Computed values

According to GGA-PBEsol, the (001) facet of monoclinic ZrNF in P21/c, No. 14 (5.3 Å film) has a surface energy of 2.09 J/m2.

At the GGA-PBEsol level, AuAlTe2 in Cm shows a lattice constant a of 7.726 Å, a lattice constant b of 4.462 Å, a lattice constant c of 7.457 Å, a density of 6.596 g/cm³, a mean distance to the nearest neighbour of 2.636 Å and a mean distance from Al to its 4 nearest neighbours of 2.721 Å.

At the PET-MAD-S 1.6 (machine-learned potential) level, the (010) facet of monoclinic RhCuAl2 in C2/m, No. 12 (7.1 Å film) shows a surface energy of 1.81 J/m2.

According to PBE+D3(BJ), a sheet of monoclinic HfSn2Se6 in C2/m, No. 12 (1 layer) has a cleavage energy of 0.37 J/m2.

According to HSE, a substitutional Fe impurity at the Al site (FeAl) (site 3 of 3) in triclinic ordered In0.5Al0.5P0.5Sb0.5 in P1, No. 1 (1 in 6) (remark: doubtful: the moment doesn't fit the electron count, so bands are partly filled on this k-mesh) has a calculated widest gap near the Fermi level of 0.261 eV, a calculated gap between filled and empty levels of 0.000 eV, a net spin moment of the cell of 4 μB and a largest spin moment on one atom of 3.446 μB.

According to HSE, a neutral S vacancy in a sheet of ZrS2 (36-atom cell) (remark: doubtful: the k-mesh, or the interpolation on it, may be too coarse) has an electron affinity of 4.93 eV.

According to GGA-PBE, the (100) facet of orthorhombic BaSrCuO3 in Pmmn, No. 59 (3.7 Å film) (remark: doubtful) has a net magnetic moment of 0.04 μB/atom.

At the SevenNet-l3i5+D3(BJ) (machine-learned potential) level, trigonal Mg3ZnCd2S3Se3 in P31m, No. 157 shows a formation energy of -1.01 eV/atom.

At the DFT-LDA level, the (100) facet of tetragonal KAlF4 in I-4m2, No. 119 (14.6 Å film) shows an ionization energy of 9.22 eV.

At the revPBE+D3(BJ) level, the (001) facet of cassiterite (SnO2) (6.5 Å film) shows a surface energy of 1.99 J/m2.

According to GGA-PBEsol, a substitutional W impurity (WNb) in tetragonal Nb in I4/mmm, No. 139 (under +1.5% of biaxial strain in the (001) plane, 1 in 32) has a density of states within about 0.4 eV of the Fermi level of 1.298 states/eV per atom.

According to PBE+D3, a sheet of monoclinic LaCI in C2/m, No. 12 (1 layer) has a work function of 4.74 eV.

At the rev-vdW-DF2 level, a sheet of GeBi2Te4 in R3m (1 layer) (remark: doubtful) shows an ionization energy of 4.81 eV.

At the GGA-PBE level, rhombohedral ordered CdAl1.5In0.5O4 in R-3m, No. 166 shows a mean electron effective mass of 0.25 m_e.

When CdSiO3 (P21/c) is measured, the band gap is 5.1 eV (powder, 10 K, synchrotron UV-VUV luminescence excitation edge). According to GGA-PBE, CdSiO3 in C2/m has a calculated band gap of 2.13 eV.

At the GGA-PBE level, NbMo2 in P-3m1 shows a volume of 16.4 Å³/atom.

According to GGA-PBE, the (110) facet of cubic Nb3W in Fm-3m, No. 225 (4.6 Å film) has a work function of 4.42 eV.

At the mBJ level, N substituting for O (site 2 of 4) in Y2TaNbO8 in C2 (6.25% N) shows a net spin moment of the cell of 1 μB and a largest spin moment on one atom of 0.570 μB.

At the GGA-PBE level, the (11-20) facet of rhombohedral Si2CGe in R3m, No. 160 (10.0 Å film) shows a work function of 4.43 eV.

At the r²SCAN level, a substitutional Si impurity at the Al site (SiAl) (next to 6 Al, 2 Ni and 3 Pt) in monoclinic PtNiAl3 in Cm, No. 8 (under -0.5% of biaxial strain in the (11-20) plane, 1 in 18) (remark: doubtful: it includes the strain energy of another functional's geometry) shows a substitution energy of 0.57 eV.

At the GGA-PBEsol level, the (100) facet of orthorhombic WPtPd in Imm2, No. 44 (4.1 Å film) shows a surface energy of 2.75 J/m2.

According to GGA-PBEsol, the (110) facet of Heusler VFe2Al (8.0 Å film) (remark: doubtful) has a mean distance to the nearest neighbour of 2.345 Å, a distance between the film's outermost nuclei of 6.389 Å and a shortest distance between two atoms of 2.299 Å.

In the lab, BiSbSe2Te (tetradymite solid solution, R-3m) shows a band gap of 0.3 eV (77 K, scanning tunneling spectroscopy). According to HSE, BiSbSe2Te in R3m has a calculated band gap of 0.94 eV.

According to SevenNet-l3i5 (machine-learned potential), Cd2Hg3ZnSe3Te3 in Cm has a volume of 32.3 Å³/atom.